Computed values

- LiIn (Pm-3m): DFT (LDA) cell volume per atom 17.6 Å³/atom; vs experiment: LiIn (Fd-3m): volume = 19.53 Å³/atom (diffraction)
- rock-salt TiN (Fm-3m): DFT-PBEsol cell volume per atom 9.3 Å³/atom; vs experiment: volume = 9.51 Å³/atom (diffraction)
- LiCaGaF6 (P-31c): PET-MAD-S 1.6 (machine-learned potential) cell volume per atom 12.1 Å³/atom
- ordered PbZr0.5Hf0.5O3 (P4/mmm): MACE-MPA-0 (machine-learned potential) cell volume per atom 14.6 Å³/atom
- LaKO2 (R-3m), at 10 GPa: AM05 cell volume per atom 19.6 Å³/atom; vs experiment: LaKO2 (R-3m) at ambient pressure: volume = 18.49 Å³/atom (diffraction)
- ordered Sn0.125Ge0.125Si0.75 (P-42m), +0.75% uniaxial deformation along [110]: DFT-PBE cell volume per atom 22.6 Å³/atom
- ZrSn2PtS8 (C2/m): PET-OMAD-S (machine-learned potential) cell volume per atom 22.1 Å³/atom
- NbWCN (P3m1): MACE-MPA-0 (machine-learned potential) cell volume per atom 10.7 Å³/atom
- Ni2AgCuPd2 (Amm2): MACE-MPA-0 (machine-learned potential) cell volume per atom 16.3 Å³/atom
- 1T-LiTiS2: SevenNet-l3i5 (machine-learned potential) cell volume per atom 16.0 Å³/atom; vs experiment: volume = 16.03 Å³/atom (diffraction)
- AlB3N4 (Amm2), under 2 GPa pressure: rVV10 cell volume per atom 9.8 Å³/atom
- wurtzite InAs (P63mc): DFT-r2SCAN cell volume per atom 28.5 Å³/atom; vs experiment: InAs (F-43m): volume = 27.79 Å³/atom (diffraction)